According to DFT-PBEsol, SiGe7 (P-4m2) (-1.5% uniaxial strain along [001]) (remark: doubtful: the gap is so narrow that the bands may be crossed or inverted) has a theoretical smallest direct gap of 0.294 eV. At the HSE06+D3(BJ) level, Bi4SSeTe4 (Cm) shows a theoretical smallest direct gap of 1.117 eV and a hole mass (harmonic mean over directions) of 0.276 m_e. At the hybrid DFT (HSE06) level, Ba2PbTiO6 (Fm-3m) (+2% biaxial strain in the (001) plane) shows a theoretical smallest direct gap of 2.718 eV. At the hybrid DFT (HSE06) level, Ba4AsI5 (Immm) shows a theoretical smallest direct gap of 2.179 eV. At the r2SCAN0 level, LuBiH2O2S2 (Pm) shows a theoretical smallest direct gap of 4.244 eV. At the HSE06+D3 level, C12H8AgN5O3 (C2) (pressurized to 6 GPa) shows a theoretical smallest direct gap of 2.871 eV. At the rVV10 level, C2N4O4S3 (C2/c) (-3% biaxial strain in the (001) plane, other dimensions held) shows a theoretical smallest direct gap of 1.444 eV. Experimentally, V2O5 (Pmmn) has a smallest direct gap of 2.3 eV (powder, diffuse reflectance). According to HSE06+D3, divanadium pentoxide (P-1) has a theoretical smallest direct gap of 3.925 eV and a hole mass (harmonic mean over directions) of 2.363 m_e. Measurements on SnS2 (P-3m1) at ambient pressure find a smallest direct gap of 2.88 eV (optical measurement). According to rev-vdW-DF2, stannic sulfide (R-3m) (pressurized to 4 GPa) has a theoretical smallest direct gap of 1.364 eV. At the HSE12s+SOC level, Pb4ZnS2Se3 (R-3m) shows a theoretical smallest direct gap of 0.206 eV. At the DFT (LDA) level, LiAlS2 (I-42d) shows a theoretical smallest direct gap of 3.242 eV. In experiments on Ca3GeO (Imma), the optical gap is 0.8 eV (from a Tauc plot for a direct gap, at room temperature, by diffuse reflectance, on a pressed powder). At the r2SCAN50 level, Ca3GeO (Imma) (+1.5% uniaxial strain along [010]) shows a theoretical smallest direct gap of 2.354 eV. At the DFT (r2SCAN) level, Pb3HgZn3S7 (R3m) (lattice fixed to that of Cd3HgZn3S7) shows a theoretical smallest direct gap of 1.012 eV. According to DD-r2SCANH, C2H6Br2SSe (P21/c) (pressurized to 1 GPa) has a theoretical smallest direct gap of 4.121 eV. At the DFT-PBEsol level, LaClAt2 (R3m) shows a theoretical smallest direct gap of 2.089 eV. Experiment gives C18H10Cl2O2S2 (P-1) an optical gap of 2.08 eV (295 K, optical spectroscopy). At the DD-r2SCANH level, C18H10Cl2O2S2 (P-1) shows a theoretical smallest direct gap of 2.925 eV. At the DFT-PBEsol level, InAl5As5Sb (Cm) (+1.6% strain applied along the [010] axis) shows a theoretical smallest direct gap of 0.961 eV. According to HSE06@PBE, Hf2MoWO10 (Pm) ((001) biaxial strain, ε = +0.5%) has a theoretical smallest direct gap of 2.819 eV. According to mBEEF, Li3AgY4Se8 (P-3m1) has a theoretical smallest direct gap of 1.857 eV. At the hybrid DFT (HSE06) level, C4H4As8 (P21/c) shows a theoretical smallest direct gap of 1.150 eV. At the DFT (r2SCAN) level, Ca3Mg6Sb2PAs3 (P31m) shows a theoretical smallest direct gap of 2.008 eV. According to r2SCAN0, GaNBr (C2/m) has a theoretical smallest direct gap of 4.204 eV. At the B3PW91 level, CuBiO2 (Pma2) shows a theoretical smallest direct gap of 2.279 eV. According to HSE06+D3(BJ), C26H12Se8 (P-1) (lattice fixed to that of C26H12S8) has a theoretical smallest direct gap of 2.009 eV. At the r2SCAN-L level, Ag3Cd2SbO6 (C2/m) shows a theoretical smallest direct gap of 0.479 eV. According to HISS, Mg3Zn2S2Te3 (Imm2) has a theoretical smallest direct gap of 2.740 eV. When CsSb (P212121) is measured, the band gap is 0.8 eV. At the HSE06@PBE level, cesium monoantimonide (P21/c) shows a theoretical smallest direct gap of 1.105 eV. At the hybrid DFT (HSE06) level, Li4BaAs2 (R-3m) shows a theoretical smallest direct gap of 1.799 eV. According to DSH, selenium monosulfide (P1) ((001) biaxial strain, ε = +3%) has a theoretical smallest direct gap of 3.726 eV. At the hybrid DFT (HSE06) level, CsAgO2 (Pmmm) shows a theoretical smallest direct gap of 2.647 eV. According to hybrid DFT (HSE06), TiPtS2Se2 (P-3m1) has a theoretical smallest direct gap of 0.452 eV. According to optB88-vdW, YLuCl2Br4 (C2) has a theoretical smallest direct gap of 3.529 eV.